Simulation summary

Within HSE06, the (001) surface of LaAs2 (space group P21/c) (5.1 Å film) is found to have an ionization potential of 3.49 eV.
LiPtPd2 (space group Cmmm) was studied in PET-OMAD-S (machine-learned potential), where its elastic constant C44 equals 105.3 GPa, its Poisson's ratio (Hill average) equals 0.318, its longitudinal speed of sound in a polycrystal equals 4.547 km/s, its transverse speed of sound in a polycrystal equals 2.349 km/s and its elastic Debye temperature equals 325.8 K.
Al6RuFe (space group Pmn2_1) was studied in PBEsol, where its volume equals 16.2 Å³/atom.
Within HSE06, PdRuP (space group F-43m) is found to have a calculated band gap of 0.00 eV.
The (010) surface of Sr2FeTaO6 (space group P21/c) (5.6 Å film) was studied in PBEsol+DMFT (remark: not the ground state), where its largest lasting moment of a d shell in the paramagnet equals 4.658 μB and its largest instantaneous moment of a d shell equals 4.691 μB.
Au5Pd6Fe(010) (space group Cmmm) (thickness t = 17.9 Å) was studied in PBEsol, where its magnetic moment equals 0.37 μB/atom.
An atomically thin sheet of SnZrSe4 was studied in r2SCAN, where its calculated widest gap near the Fermi level equals 0.777 eV and its calculated gap between filled and empty levels equals 0.777 eV.
In the lab, Pb5S2I6 (C2/m) shows a band gap of 1.73 eV (diffuse reflectance). Within HSE06, Pb5S2I6 (space group C2/m) is found to have a calculated smallest direct gap of 2.450 eV and a hole mass (harmonic mean over directions) of 0.727 m_e.
Neutral aluminum on the nickel site (Al_Ni) (site 1 of 2) in Al6CuAgNi2 (space group P3m1) (40-atom supercell, referenced to the pure elements) was studied in LDA (remark: doubtful: it includes the strain energy of another functional's geometry), where its formation energy equals 2.50 eV.
Within TPSS, TaHf3S4Se4 (space group Cm) is found to have a density of states within about 0.4 eV of the Fermi level of 0.277 states/eV per atom.
Within HSE06, CrTaN(10-10) (space group P31m) (thickness t = 4.4 Å) is found to have a calculated band gap of 0.00 eV.
ordered Hf0.5Ti0.5Ge2(010) (space group Amm2) (thickness t = 3.7 Å) was studied in r2SCAN, where its density of states within about 0.2 eV of the Fermi level equals 0.767 states/eV per atom.
Within MS0, ruthenium replacing titanium (Ru_Ti) in 1T-titanium disulphide (1-in-9 replacement) (remark: doubtful: the moment doesn't fit the electron count, so bands are partly filled on this k-mesh) is found to have a net spin moment of the cell of 1.801 μB and a largest spin moment on one atom of 0.990 μB.
The (11-20) surface of BaNi3 (space group R-3m) (6.1 Å film) was studied in HISS, where its magnetic moment equals 0.59 μB/atom.
InSiO3(11-20) (space group P-31m) (thickness t = 9.5 Å) was studied in mBEEF, where its calculated band gap equals 2.91 eV.
Within PBEsol, TiHf2C2(001) (space group C2/m) (thickness t = 11.7 Å) is found to have a density of states within about 0.2 eV of the Fermi level of 0.491 states/eV per atom.
Gallium replacing cobalt (Ga_Co) in Co3FeMg2 (space group R-3m) (1-in-12 replacement) was studied in r2SCAN, where its density of states within about 0.4 eV of the Fermi level equals 0.645 states/eV per atom, its spin polarisation near the Fermi level equals -47.08 % and its largest spin moment on one atom equals 2.721 μB.
Within r2SCAN, neutral interstitial selenium (Se_i) in BiSc4Se3 (space group Pmmm) (32-atom supercell, referenced to the pure elements) is found to have a formation energy of 1.48 eV.
Within r²SCAN+rVV10, MnMoV2 (space group Pmma) is found to have a density of states within about 0.4 eV of the Fermi level of 0.575 states/eV per atom.
Within HISS+SOC, GaPt2Sc2(100) (space group Immm) (thickness t = 6.3 Å) is found to have a work function of 4.08 eV.
Neutral interstitial zirconium (Zr_i) in V2TaZrGe2 (space group P4mm) (supercell of 24 atoms) was studied in r2SCAN, where its density of states within about 0.4 eV of the Fermi level equals 0.547 states/eV per atom.
Experiment gives undoped CdSiP2 (I-42d) a band gap of 2.25 eV. Bromine replacing phosphorus (Br_P) in CdSiP2 (cadmium silicon diphosphide) (space group I-42d) (1-in-16 replacement) was studied in DD-RSH-CAM, where its calculated widest gap near the Fermi level equals 1.119 eV and its calculated gap between filled and empty levels equals 0.793 eV.
Within HSE03, Si substituting for Ge (next to 4 Ge and 4 Sn) in Sn3Ge2 (space group Cm) (25% Si) is found to have a density of states within about 0.4 eV of the Fermi level of 0.397 states/eV per atom.
The (001) facet of michenerite (BiPdTe) (thickness t = 6.6 Å) was studied in r2SCAN, where its electron affinity equals 4.29 eV.